Compound	Space group	Case	Method	Remark	Result	experiment
Ga2Te3 (digallium tritelluride)	I4_1md	-	r2SCAN	-	E_form -0.39 eV atom⁻¹	Ga2Te3 (α, F-43m): formation enthalpy = -239 kJ/mol
ZrTi5Zn2In4	I4mm	-	PET-OMat-S (machine-learned potential)	-	transverse wave speed c_T in a polycrystalline solid 2.598 km s⁻¹; Debye temperature Θ_D from the average sound velocity 325.9 K	-
SrRuTeO6	P312	-0.8% uniaxial strain along [0001]	mBJ	-	calculated band gap 1.42 eV	-
Rb2SrCdAs2	P-4m2	-	PBEsol	-	bulk modulus K 24 GPa	-
In2Al2PAs3	P-4m2	+2% biaxial strain in the (110) plane, other dimensions held	rev-vdW-DF2	-	lowest optical-branch frequency at the BZ center (negative for an imaginary mode) 58.19 cm-1	-
HgMoO4	C2/c	-	r2SCAN	-	b-axis lattice constant 6.136 Å; c 5.139 Å; calculated density 7.241 g cm⁻³; mean NN distance 1.845 Å; interaxial angle β in the conventional cell 111.6 degrees; min. Mo–1NN distance 1.721 Å	a = 11.282, b = 6.055, c = 5.154 Å (structure determination, on the paper's own axes)
Bi2S2Te	C2/m	-1.5% uniaxial strain along [100]	rVV10	doubtful: it relaxed to a cell whose proportions differ from the given one's by over 8%	lowest optical-branch frequency at the BZ center (negative for an imaginary mode) 42.73 cm-1	-
MoZrSnSe6	R3	-	HSE06	doubtful: the gap is so narrow that the bands may be inverted	directional harmonic mean hole mass ⟨1/m_h*⟩⁻¹ 0.976 m_e	-